According to rev-vdW-DF2, Bi4Te4SeS in P2/m has a volume of 32.3 Å³/atom. At the HSE12s level, ordered Mg0.75Zn0.25Se in I-42m shows a volume of 25.3 Å³/atom. At the DFT-HSE06 level, Al6Rh3Co2Ru in Pmm2 shows a volume of 12.5 Å³/atom. According to LAK, Si2N2O in Cmc21 has a volume of 11.9 Å³/atom. In the lab, it shows a volume of 11.82 Å³/atom (diffraction). According to DFT-PBEsol, GaAgMg2Se4 in I-42m has a volume of 25.2 Å³/atom. At the SOGGA level, TaSn2 in I4/mcm shows a volume of 21.6 Å³/atom. As measured, TaSn2 (Fddd) has a volume of 22.04 Å³/atom (diffraction). According to Stillinger-Weber (force field), ordered HgS0.5Se0.5 in I-42d has a volume of 26.6 Å³/atom. At the AM05 level, Y3Sc2GaSe6 in Cm shows a volume of 22.2 Å³/atom.